{"compound": "TiSrO3", "space_group": "No. 99", "experiment": "TiSrO3 (Pm-3m): volume 11.91 Å³/atom (diffraction)", "method": "PBEsol", "atomic volume [Å³ per atom]": 11.8}
{"compound": "rock-salt AgF", "experiment": "volume 14.89 Å³/atom (diffraction)", "method": "optB88-vdW", "atomic volume [Å³ per atom]": 15.5}
{"compound": "cubic perovskite AlLaO3", "system": "+1% biaxial strain parallel to (001)", "experiment": "unstrained AlLaO3 (Pm-3m): volume 11.08 Å³/atom (diffraction)", "method": "revPBE+D3(BJ)", "atomic volume [Å³ per atom]": 10.9}
{"compound": "AlMn2O4", "space_group": "No. 74", "system": "+0.5% biaxial strain parallel to (001)", "method": "PBE", "atomic volume [Å³ per atom]": 10.7}